Task: estimate the TASK result for a neutral C vacancy in Ta4AuSiC2 in P-6m2 (32-atom cell).
Answer: density of states within about 0.4 eV of the Fermi energy 0.408 states/eV per atom

Q: What does r2SCAN give for Fe2Si3 in P-3m1?
A: The density of states within about 0.4 eV of the Fermi energy is 0.595 states/eV per atom.

Task: estimate the mBEEF result for monoclinic Ca2Mg2Ag5Au3In4 in Cm.
Answer: density of states within about 0.4 eV of the Fermi energy 0.311 states/eV per atom

Task: estimate the HSE06 result for a neutral N vacancy (site 2 of 4) in monoclinic Hf4Zr3N7 in C2/m (42-atom cell).
Answer: density of states within about 0.4 eV of the Fermi energy 0.290 states/eV per atom

Q: What does PBEsol give for substitutional Pb on the Ga site in tetragonal Pt5GaP in P4/mmm (1 in 4)?
A: The density of states within about 0.4 eV of the Fermi energy is 0.247 states/eV per atom.

Q: What does r²SCAN+rVV10 give for tetragonal Rh12CoNi3 in P4/mmm?
A: The density of states within about 0.4 eV of the Fermi energy is 1.075 states/eV per atom, the degree of spin polarisation around E_F is -21.55 % and the maximum local spin moment is 2.214 Bohr magnetons.

Q: What does PBEsol give for neutral antisite Cu on the Pd sublattice in cubic CaLaPdCu in F-43m (32-atom cell)?
A: The density of states within about 0.4 eV of the Fermi energy is 0.634 states/eV per atom.

Task: estimate the HSE06 result for a neutral B interstitial in ScZrCu10 in Pmmm (24-atom cell).
Answer: density of states within about 0.4 eV of the Fermi energy 0.413 states/eV per atom

Task: estimate the HSE06 result for substitutional Sn on the Bi site in monoclinic Sc4BiAs2 in P2_1/m (1 in 4).
Answer: density of states within about 0.4 eV of the Fermi energy 0.430 states/eV per atom

Task: estimate the HSE06 result for hexagonal PdGaO2 in P6_3/mmc.
Answer: density of states within about 0.4 eV of the Fermi energy 0.073 states/eV per atom

Task: estimate the LDA result for Y8CSe3S4 in R-3m.
Answer: density of states within about 0.4 eV of the Fermi energy 0.360 states/eV per atom

Q: What does PBEsol give for a neutral C vacancy (site 2 of 2) in trigonal Ta5Nb3C2N2 in P3m1 (48-atom cell)?
A: The density of states within about 0.4 eV of the Fermi energy is 0.430 states/eV per atom.

Q: What does PBEsol give for substitutional Ag on the Mg site in tetragonal MgLaPt in P4/nmm (1 in 8)?
A: The density of states within about 0.4 eV of the Fermi energy is 0.624 states/eV per atom.

Q: What does TM give for orthorhombic InGaNAs in Pmm2?
A: The density of states within about 0.4 eV of the Fermi energy is 0.171 states/eV per atom.

Task: estimate the vdW-DF2 result for triclinic Cu5Si2S7 in P1.
Answer: density of states within about 0.4 eV of the Fermi energy 0.425 states/eV per atom

Task: estimate the HSE06 result for substitutional Li on the Ag site (site 2 of 4) in tetragonal Ag5Al3 in I4mm (5% Li).
Answer: density of states within about 0.4 eV of the Fermi energy 0.186 states/eV per atom

Task: estimate the HSE06 result for substitutional Pt on the Au site in tetragonal YAuGa6 in P4/mmm (1 in 4).
Answer: density of states within about 0.4 eV of the Fermi energy 0.238 states/eV per atom

Q: What does LDA give for substitutional Bi on the Mo site in hexagonal TaWMo2Se8 in P-6m2 (1 in 6)?
A: The density of states within about 0.4 eV of the Fermi energy is 0.308 states/eV per atom.

Task: estimate the r²SCAN+SOC result for a neutral Ru vacancy in tetragonal RuPt2CuAl2 in P-4m2 (24-atom cell).
Answer: density of states within about 0.4 eV of the Fermi energy 0.659 states/eV per atom

Task: estimate the PBEsol result for substitutional Si on the Ga site in L21 CrCo2Ga (1 in 8).
Answer: density of states within about 0.4 eV of the Fermi energy 0.918 states/eV per atom, degree of spin polarisation around E_F 83.24 %, net spin magnetic moment per cell 25.04 Bohr magnetons and maximum local spin moment 1.691 Bohr magnetons

Q: What does LDA give for monoclinic Sc2CuSe in P2_1/m?
A: The density of states within about 0.4 eV of the Fermi energy is 0.754 states/eV per atom.

Task: estimate the PBEsol result for a neutral Al vacancy (site 1 of 3) in tetragonal Y2Pt3AuAl4 in P-4m2 (30-atom cell).
Answer: density of states within about 0.4 eV of the Fermi energy 0.576 states/eV per atom

Q: What does LDA give for a neutral Pd vacancy (site 3 of 3) in tetragonal Ca2Pd3AuSi4 in P-4m2 (40-atom cell)?
A: The density of states within about 0.4 eV of the Fermi energy is 0.480 states/eV per atom.

Q: What does HSE06 give for tetragonal Mg8LaAg4 in I4/mmm?
A: The density of states within about 0.4 eV of the Fermi energy is 0.438 states/eV per atom.

Task: estimate the HSE06 result for substitutional Ir on the Co site (4-fold site) in hexagonal MgCo6AsP3 in P-6m2 (1 in 18) (remark: doubtful: the cell isn't fully relaxed).
Answer: density of states within about 0.4 eV of the Fermi energy 0.386 states/eV per atom

Q: What does LDA give for Heusler Co2MnGa in Fm-3m?
A: The density of states within about 0.4 eV of the Fermi energy is 0.755 states/eV per atom, the degree of spin polarisation around E_F is 61.91 % and the maximum local spin moment is 2.574 Bohr magnetons.
Measurements on it find an ordered moment of 3 μB (L21, for Mn).

Task: estimate the PBEsol result for Zn substituting for Ge in Cu5Ge in R32 (1 in 4).
Answer: density of states within about 0.4 eV of the Fermi energy 0.286 states/eV per atom

Q: What does HSE06 give for substitutional Pd on the Ni site (9-fold site) in a sheet of TaNi2Te3 (1 in 12)?
A: The density of states within about 0.4 eV of the Fermi energy is 0.275 states/eV per atom.

Q: What does r²SCAN+rVV10 give for monoclinic NiPt in P2/m?
A: The density of states within about 0.4 eV of the Fermi energy is 0.897 states/eV per atom, the degree of spin polarisation around E_F is -50.67 % and the maximum local spin moment is 0.976 Bohr magnetons.
In the lab, Ni0.5Pt0.5 (alloy, Fm-3m) shows an ordered moment of 0.28 μB (for Ni, magnetic diffuse neutron scattering).

Q: What does r2SCAN give for neutral antisite As on the B sublattice (site 2 of 4) in monoclinic InAl3B4As8 in Cm (48-atom cell)?
A: The density of states within about 0.4 eV of the Fermi energy is 0.088 states/eV per atom.

Task: estimate the r2SCAN result for a neutral B interstitial in tetragonal Hf2AgCu in P4mm (32-atom cell).
Answer: density of states within about 0.4 eV of the Fermi energy 0.443 states/eV per atom

Q: What does vdW-DF2 give for Ca2ZnSn in P4/mmm?
A: The density of states within about 0.4 eV of the Fermi energy is 0.440 states/eV per atom.